First-principles data

trigonal TaWSSe₃ (space group P3m1, #156), +0.75% equibiaxial strain in (0001) | PBE+D3(BJ) | density of states within about 0.2 eV of the Fermi energy 0.436 states/eV per atom | energy difference ΔE with respect to the unstrained lattice 1.395 meV atom⁻¹ | mean in-plane stress (negative in compression) 1.714 GPa
orthorhombic Fe₂RhCo (space group Cmmm, #65) | PBE | density of states within about 0.2 eV of the Fermi energy 0.841 states/eV per atom | spin polarization near EF -67.23 % | maximum spin magnetic moment on a single atom 3.007 μB
orthorhombic Cu₂InAl₃ (space group Fmm2, #42), shear strain of +2.25% between the [001] and [010] directions | PBEsol | density of states within about 0.2 eV of the Fermi energy 0.346 states/eV per atom | energy difference ΔE with respect to the unstrained lattice 1.313 meV atom⁻¹ | shearing stress 1.145 GPa
tetragonal TiMoRh₃Co₃ (space group P4mm, #99), biaxially strained by +1.6% in the (001) plane, cell otherwise fixed | PBEsol | density of states within about 0.2 eV of the Fermi energy 0.861 states/eV per atom | energy difference ΔE with respect to the unstrained lattice 11.87 meV atom⁻¹ | mean in-plane stress (negative in compression) 9.057 GPa
cubic ReRhPdSn (space group F4̄3m, #216), at 15 GPa | PBE | density of states within about 0.2 eV of the Fermi energy 1.113 states/eV per atom | ⟨vF⟩ 2.501 10⁵ m/s
rhombohedral GeSi₂C₂ (space group R3m, #160) | rev-vdW-DF2 | density of states within about 0.2 eV of the Fermi energy 0.246 states/eV per atom
hexagonal CdMg (space group P6̄m2, #187) | LDA | density of states within about 0.2 eV of the Fermi energy 0.288 states/eV per atom | ⟨vF⟩ 11.23 10⁵ m/s
monoclinic TiSiP₂I₂ (space group Pm, #6), at 0.5 GPa | LDA | density of states within about 0.2 eV of the Fermi energy 0.311 states/eV per atom
orthorhombic TiTa (space group Cmmm, #65), [100] axis strained by +3%, remaining dimensions unchanged | PBEsol | density of states within about 0.2 eV of the Fermi energy 1.827 states/eV per atom | ⟨vF⟩ 3.482 10⁵ m/s | energy difference ΔE with respect to the unstrained lattice 8.644 meV atom⁻¹ | uniaxial tensile stress (negative in compression) 5.399 GPa
orthorhombic Ta₂AgAl (space group Pmmm, #47) | PBE | density of states within about 0.2 eV of the Fermi energy 0.628 states/eV per atom
trigonal CoNiCu₂ (space group P3m1, #156), -2% equibiaxial strain in (0001) | PBE | density of states within about 0.2 eV of the Fermi energy 0.915 states/eV per atom | ⟨vF⟩ 3.184 10⁵ m/s | spin polarization near EF -64.00 % | maximum spin magnetic moment on a single atom 1.635 μB | energy difference ΔE with respect to the unstrained lattice 11.01 meV atom⁻¹ | mean in-plane stress (negative in compression) -8.037 GPa
CaZrBi2 (space group R-3m) | TPSS | density of states within about 0.2 eV of the Fermi energy 0.270 states/eV per atom | ⟨vF⟩ 5.708 10⁵ m/s
Sr2TaSnO6 (space group P4/mmm) | LAK (remark: doubtful) | density of states within about 0.2 eV of the Fermi energy 0.118 states/eV per atom
hexagonal CoPd (space group P6̄m2, #187), +0.75% [0001] uniaxial strain | PBE | density of states within about 0.2 eV of the Fermi energy 1.065 states/eV per atom | ⟨vF⟩ 3.269 10⁵ m/s | spin polarization near EF -74.45 % | maximum spin magnetic moment on a single atom 2.049 μB | energy difference ΔE with respect to the unstrained lattice 0.689 meV atom⁻¹ | uniaxial tensile stress (negative in compression) 2.093 GPa [experiment: unstrained Co0.5Pd0.5 (alloy, Fm-3m): ordered moment 1.97 μB (for Co, magnetic diffuse neutron scattering)]
tetragonal CdNiCl₄ (space group I4̄, #82) | PBEsol | density of states within about 0.2 eV of the Fermi energy 0.843 states/eV per atom | spin polarization near EF -99.99 % | maximum spin magnetic moment on a single atom 1.412 μB
LaBi (space group Fm-3m) | r²SCAN | density of states within about 0.2 eV of the Fermi energy 0.093 states/eV per atom
tetragonal NiAg₂Cu₄ (space group I4mm, #107), -3% equibiaxial strain in (001) | PBEsol | density of states within about 0.2 eV of the Fermi energy 0.391 states/eV per atom | energy difference ΔE with respect to the unstrained lattice 3.631 meV atom⁻¹
monoclinic Pb₂Ge₂Se₃Te₃ (space group Cm, #8), +4.5% [010] uniaxial strain | PBE | density of states within about 0.2 eV of the Fermi energy 0.492 states/eV per atom
monoclinic TiVGeSi₃ (space group C2, #5), -3.6% [100] uniaxial strain | SCAN | density of states within about 0.2 eV of the Fermi energy 0.360 states/eV per atom
orthorhombic SnHg₂S₃ (space group Immm, #71) | PBE | density of states within about 0.2 eV of the Fermi energy 0.262 states/eV per atom
hexagonal Tl₂VCS (space group P6̄m2, #187) | PBE | density of states within about 0.2 eV of the Fermi energy 0.536 states/eV per atom | spin polarization near EF 74.30 % | maximum spin magnetic moment on a single atom 1.029 μB
trigonal TaVC (space group P3m1, #156) | WC | density of states within about 0.2 eV of the Fermi energy 0.389 states/eV per atom | ⟨vF⟩ 2.578 10⁵ m/s
trigonal W₂MoCrN₄ (space group P3m1, #156), -1% equibiaxial strain in (101̄0) | PBE (remark: doubtful) | density of states within about 0.2 eV of the Fermi energy 0.467 states/eV per atom | energy difference ΔE with respect to the unstrained lattice 4.871 meV atom⁻¹ | mean in-plane stress (negative in compression) -7.747 GPa
trigonal Na₂F (space group P3̄m1, #164) | PBEsol | density of states within about 0.2 eV of the Fermi energy 0.160 states/eV per atom | ⟨vF⟩ 8.154 10⁵ m/s
CuZn (space group Pm-3m), on the lattice of AgZn | PBE | density of states within about 0.2 eV of the Fermi energy 0.287 states/eV per atom | ⟨vF⟩ 13.10 10⁵ m/s
orthorhombic LaSi (space group Cmcm, #63) | PBEsol | density of states within about 0.2 eV of the Fermi energy 0.844 states/eV per atom | ⟨vF⟩ 3.291 10⁵ m/s
Fe2SbTe (space group P-6m2), +0.8% uniaxial strain along [0001] | r²SCAN | density of states within about 0.2 eV of the Fermi energy 0.915 states/eV per atom | ⟨vF⟩ 2.705 10⁵ m/s | spin polarization near EF -38.01 % | maximum spin magnetic moment on a single atom 1.960 μB
hexagonal Co₅Ru₃ (space group P6̄m2, #187) | revPBE | density of states within about 0.2 eV of the Fermi energy 1.063 states/eV per atom | spin polarization near EF -44.54 % | maximum spin magnetic moment on a single atom 1.796 μB
trigonal Re₂S₂SeTe (space group P3m1, #156) | PBE+D3(BJ) | density of states within about 0.2 eV of the Fermi energy 0.724 states/eV per atom | spin polarization near EF 13.04 % | maximum spin magnetic moment on a single atom 0.460 μB
Pd4GeSi3 (space group R3), on the lattice of Co4GeSi3 | PBEsol | density of states within about 0.2 eV of the Fermi energy 0.272 states/eV per atom
orthorhombic WMo (space group Cmmm, #65) | PBEsol | density of states within about 0.2 eV of the Fermi energy 0.541 states/eV per atom | ΔE (vs. Imma phase) 5.38 meV atom⁻¹
Ti5CN4 (space group C2/m) | PBEsol | density of states within about 0.2 eV of the Fermi energy 0.349 states/eV per atom